crystal & symmetry & system & functional & remark & result & lab value \\
\hline
SnTiBa₂O₆ & Fm3̄m & P = 6 GPa & rigid-ion Morse (force field) & - & volume per atom 13 Å³/atom & - \\
rutile TiO₂ & P4₂/mnm & - & SCAN & doubtful: it includes the strain energy of another functional's geometry & ΔHf -3.4 eV per atom & formation enthalpy -943.9 kJ/mol (298 K, CODATA review of thermochemical data) \\
PtWS₄ & C2/m & P = 3 GPa & LDA & - & theoretical energy band gap 0.2 eV & - \\
Al₂In₂N₃P & Pmm2 & with the lattice vectors of Ga₂Al₂N₃P & PBE & - & electronic density of states near the Fermi level (within about 0.2 eV) 0.054 states/eV per atom & - \\
LaOBiS2 & - & sheet, +2% biaxial strain in its plane & PBE & - & ionization potential (IP) 5.4 eV & - \\
HfZr2O6 & I4/mmm & at 6 GPa & PBE & doubtful & harmonic mean of the directional hole effective masses 0.714 m_e & - \\
FeTe & - & 2D slab & HSEsol & doubtful: this k-mesh is coarse for a metal & WF 5.1 eV & - \\
SnPb & P2/c & - & LDA & - & electronic density of states near the Fermi level (within about 0.2 eV) 0.569 states/eV per atom; Fermi velocity averaged over the Fermi surface 9.716 10⁵ m/s & - \\
ScLi₅N₂Te & P4/mmm & - & LDA & - & minimum optical phonon frequency ω_min at the Γ point (imaginary modes negative) 108.3 cm-1 & - \\
cubic ScN & - & ε_biax = +4.5% in the (001) plane, all other strains zero & PBEsol & - & average nearest-neighbor distance ⟨dNN⟩ 2.236 Å; shortest N–X distance (X in the first shell) 2.236 Å; d_max from N to its first coordination shell 2.337 Å & - \\
Ti₃MnO₇ & P2₁/m & - & PBE+U & - & ΔHf -3.2 eV per atom & - \\
PdCa₂O₂Cl₂ & I4/mmm & - & SevenNet-0 (machine-learned potential) & without LO-TO splitting & top zone-centre optical mode 556 cm-1 & - \\
AlB5P6 & P-62m & at 4 GPa & PBE+D3(BJ) & doubtful & electronic density of states near the Fermi level (within about 0.4 eV) 0.102 states/eV per atom & - \\
AlGa₃N₃Sb & P3m1 & - & PET-OMAD-S (machine-learned potential) & - & volume per atom 15 Å³/atom & - \\
VFeS₂Te₂ & - & 2D slab & PBEsol & doubtful & WF 4.2 eV & - \\
ZrSSe & C2/m & ε_[010] = +1.5%, uniaxial & PET-OMat-S+D3(BJ) (machine-learned potential) & without LO-TO splitting & top zone-centre optical mode 310 cm-1 & - \\